| Crystal | Symmetry | Theory | Result | measured |
|---|---|---|---|---|
| monoclinic Li₄Ti₃O₈ | P2 | HSE | computed minimum direct band gap 3.84 eV | - |
| orthorhombic Cs₃InSn₄ | Cmc2₁ | HSE | computed minimum direct band gap 1.23 eV | - |
| monoclinic MnRhO₃ | C2 | r2SCAN+U | computed minimum direct band gap 0.30 eV | - |
| rhombohedral lead phosphate | - | HSE | computed minimum direct band gap 4.78 eV | - |
| rhombohedral CsLaCdTe₃ | R3m | HSE | computed minimum direct band gap 2.02 eV | - |
| orthorhombic CsAuO₂ | Pnma | r2SCAN+rVV10 | computed minimum direct band gap 2.24 eV | - |
| monoclinic Cu₇Al₇Cr₆Se₂₀ | C2 | HSE06+D3 | computed minimum direct band gap 0.84 eV; ρ 4.84 g/cm³ | - |
| BaCd2P2 | I4/mmm | HSEsol | computed minimum direct band gap 0.74 eV; ρ 5.88 g/cm³; formation energy with respect to competing phases 84 meV per atom | BaCd2P2 (P-3m1): band gap = 1.46 eV (powder, photoluminescence) |
| tetragonal MgMo₂O₇ (magnesium dimolybdate) | P4₂/m | r²SCAN | computed minimum direct band gap 4.44 eV | - |
| cubic Li₃AgTe₂ | Pn3̄m | HSE | computed minimum direct band gap 1.85 eV | - |
| rhombohedral RbLuSe₂ | R3̄m | HSEsol | computed minimum direct band gap 3.51 eV; ρ 6.06 g/cm³; formation energy with respect to competing phases -177 meV per atom | - |
| triclinic CsPbCl₃ (cesium lead chloride) | P1̄ | HSE | computed minimum direct band gap 4.78 eV | - |